cubic lanthanum zinc oxide La4Zn2O (space group Fd-3m, No. 227); r²SCAN+rVV10; average volume per atom: 24.8 Å³ per atom
SbSe (space group P-3m1); r²SCAN+rVV10; average volume per atom: 28.1 Å³ per atom
orthorhombic La3PtSn3 intermetallic (space group Pmmn, No. 59); DFT (r2SCAN); average volume per atom: 29.8 Å³ per atom
monoclinic NaGeSbO5 (space group C2/c, No. 15); hybrid DFT (HSE06); average volume per atom: 12.4 Å³ per atom; vs experiment: volume = 12.40 Å³/atom (diffraction)
orthorhombic TaAl2 intermetallic (space group Pnma, No. 62); DFT (r2SCAN); average volume per atom: 16.0 Å³ per atom
orthorhombic zirconium gallium carbide Zr3GaC (space group Cmcm, No. 63); DFT (r2SCAN); average volume per atom: 17.8 Å³ per atom
tetragonal plutonium magnesium antimonide PuMgSb2 (space group P4/nmm, No. 129); DFT (r2SCAN); average volume per atom: 26.7 Å³ per atom
chervetite (V2Pb2O7); r²SCAN+U; average volume per atom: 15.0 Å³ per atom; vs experiment: volume = 14.86 Å³/atom (diffraction)
trigonal SnPd8Ca7Te8O48 (space group P-3, No. 147); r²SCANh; average volume per atom: 12.9 Å³ per atom
cubic ScNi4Zn intermetallic (space group F-43m, No. 216); DFT (r2SCAN); average volume per atom: 12.5 Å³ per atom
monoclinic zirconium nickel silicide Zr2Ni6Si (space group C2/m, No. 12); DFT (r2SCAN); average volume per atom: 12.7 Å³ per atom
Ba2Cu2HfSe5 (space group C2/m); hybrid DFT (HSE06); average volume per atom: 25.4 Å³ per atom
trigonal barium calcium oxide Ba2CaO3 (space group P-3m1, No. 164); PBE0; average volume per atom: 18.6 Å³ per atom
tetragonal thallium yttrium telluride TlYTe4 (space group P4/nbm, No. 125); DFT (r2SCAN); average volume per atom: 33.8 Å³ per atom
orthorhombic tungsten boride W3B2 (space group Cmmm, No. 65); DFT (r2SCAN); average volume per atom: 11.5 Å³ per atom
Zr2Cu2In (space group P42/mnm); DFT (r2SCAN); average volume per atom: 17.8 Å³ per atom
rhombohedral bismuth scandium indium sulfide BiSc24In7S48 (space group R3, No. 146); r²SCANh; average volume per atom: 21.5 Å³ per atom
Bi2Mn2O7 (space group I-42d); DFT (r2SCAN); average volume per atom: 11.9 Å³ per atom
trigonal Ge3TeSe2 (space group P3m1, No. 156); vdW-DF3-opt2; average volume per atom: 24.3 Å³ per atom
monoclinic gold aluminum bismuth arsenide AuAl15Bi8As8 (space group C2, No. 5); r²SCAN+rVV10; average volume per atom: 26.9 Å³ per atom
tetragonal Be2GeSiP4 (space group I-4, No. 82); r²SCAN+rVV10; average volume per atom: 17.0 Å³ per atom
hexagonal GeSb2Te4 (space group R-3m); r²SCAN+rVV10; average volume per atom: 31.0 Å³ per atom
tetragonal bismuth nickel oxide Bi2NiO6 (space group P42/mnm, No. 136); DFT (r2SCAN); average volume per atom: 12.5 Å³ per atom
rhombohedral lanthanum neodymium hafnium oxide La3NdHf4O14 (space group R-3m, No. 166); DFT (r2SCAN); average volume per atom: 14.1 Å³ per atom
rhombohedral lead bismuth selenide Pb3Bi2Se6 (space group R-3m, No. 166); HSE06+D3; average volume per atom: 27.6 Å³ per atom
Ruddlesden-Popper CoNdSrO4 (space group I4mm, No. 107); r²SCAN+U; average volume per atom: 12.4 Å³ per atom
hexagonal lithium nickel silicide Li2NiSi (space group P63/mmc, No. 194); DFT (r2SCAN); average volume per atom: 14.0 Å³ per atom
monoclinic copper magnesium indium telluride CuMgInTe3 (space group Cm, No. 8); r²SCAN+rVV10; average volume per atom: 31.0 Å³ per atom
orthorhombic calcium zinc oxide Ca3ZnO (space group Imma, No. 74); r²SCAN+rVV10; average volume per atom: 21.9 Å³ per atom
Y3GaO6 (space group Cmc21); r²SCAN+rVV10; average volume per atom: 13.1 Å³ per atom
tetragonal lanthanum scandium silicide LaScSi (space group I4/mmm, No. 139), without spin polarization; DFT (r2SCAN); average volume per atom: 25.5 Å³ per atom
hexagonal LuFe6Sn6 intermetallic (space group P6/mmm, No. 191); DFT (PBEsol); average volume per atom: 16.4 Å³ per atom